DFT results

According to GW (G0W0@PBEsol), Ge4S2SeTe (space group Pm) (remark: doubtful: the step to a band edge, which was taken from another method's bands, may not hold here) has a computed VBM–CBM gap of 0.45 eV.

At the HSE06@PBE level, ordered Li4Sr0.5Ca0.5B2O6 (space group P2/m) (+3% shear strain between [001] and [010]) (remark: doubtful: the step to a band edge, which was taken from another method's bands, may not hold here) shows a computed VBM–CBM gap of 6.25 eV.

At the DFT-PBE level, Sn5Pb7Si4 (space group P3m1) shows a computed VBM–CBM gap of 0.00 eV.

According to RPBE, ordered Mg0.25Zn0.75O (space group Cc) has a computed VBM–CBM gap of 1.38 eV. When Mg0.25Zn0.75O (alloy, wurtzite, P63mc) is measured, the band gap is 3.8 eV (film, 300 K, optical absorption).

At the GW (G0W0@PBE) level, stishovite (SiO2) (space group P42/mnm) shows a computed VBM–CBM gap of 8.57 eV. As measured, SiO2 (P42/mnm) has an optical gap of 8.75 eV (single crystal, 290 K, optical absorption threshold).

At the GFN1-xTB (tight binding) level, ordered W0.5Mo0.5Se2 (space group P-6m2) shows a computed VBM–CBM gap of 1.10 eV. Measurements on W0.5Mo0.5Se2 (monolayer, P63/mmc) find an optical gap of 1.57 eV (monolayer, 300 K, photoluminescence).

According to DFT (r2SCAN), ordered W0.5Mo0.5Si2 (space group C2/m) (-4.5% biaxial strain in the (001) plane) has a computed VBM–CBM gap of 0.00 eV.

At the AM05 level, Co2NiSi6 (space group I4/mmm) (-1% uniaxial strain along [110]) shows a computed VBM–CBM gap of 0.00 eV.